DFT results

r2SCAN run on B1 CdO (remark: without LO-TO splitting) finished: highest zone-center phonon = 264 cm⁻¹; vs lab value: highest zone-centre phonon 262 cm⁻¹ (rocksalt, infrared measurements)
HSE06 run on Cs2P2Se6Sn (P21/c, #14) finished: formation energy = -0.69 eV per atom
HSEsol run on EuO4W (I41/a, #88) finished: volume = 14.1 Å³ per atom
r2SCAN run on Nb4AlC3 (P63/mmc) finished: elastic constant C13 = 134 GPa, elastic constant C33 = 361 GPa, elastic constant C44 = 167 GPa
LDA run on BrIn (Cmcm, #63) finished: electronic permittivity = 9.94; vs lab value: electronic permittivity 6.5
r2SCAN+rVV10 run on Rh (Fm-3m) finished: lattice constant a = 3.788 Å; vs lab value: a = 3.8 Å (fcc, 298 K)
PBEsol run on ε-I4Te finished: calculated band gap = 1.47 eV
HSE06+D3 run on spinel CdCr2O4 (remark: in its own antiferromagnetic order) finished: magnetic moment = 0.00 μB per atom
HSEsol run on CoSb3 (Im-3) finished: elastic constant C33 = 226 GPa, elastic constant C44 = 63.5 GPa, elastic constant C66 = 63.5 GPa
r2SCANh run on CePt2 (Fd-3m) finished: spin moment of Ce = 1.01 μB
PBE run on α-CoI2 (P-3m1, #164) finished: lattice constant a = 3.903 Å, lattice constant c = 7.301 Å; vs lab value: a = 3.96, c = 6.65 Å (CdI2 type)
optB88-vdW run on AlSc2 (P63/mmc, #194) finished: lattice constant a = 4.874 Å, lattice constant c = 6.124 Å; vs lab value: a = 4.888, c = 6.166 Å (Ni2In type, powder, X-ray diffraction)
r2SCANh run on thio-LISICON GeLi4S4 finished: formation energy = -1.23 eV per atom
optB86b-vdW run on C15 Cr2Zr (Fd-3m, #227) finished: lattice constant a = 7.086 Å; vs lab value: a = 7.193 Å (MgCu2 type)
r2SCAN run on P2S6Sn (R3, #146) finished: cohesive energy = 3.45 eV per atom
r2SCAN+rVV10 run on S3Zr (P21/m, #11) (remark: the highest polar mode's) finished: TO phonon at Γ = 529 cm⁻¹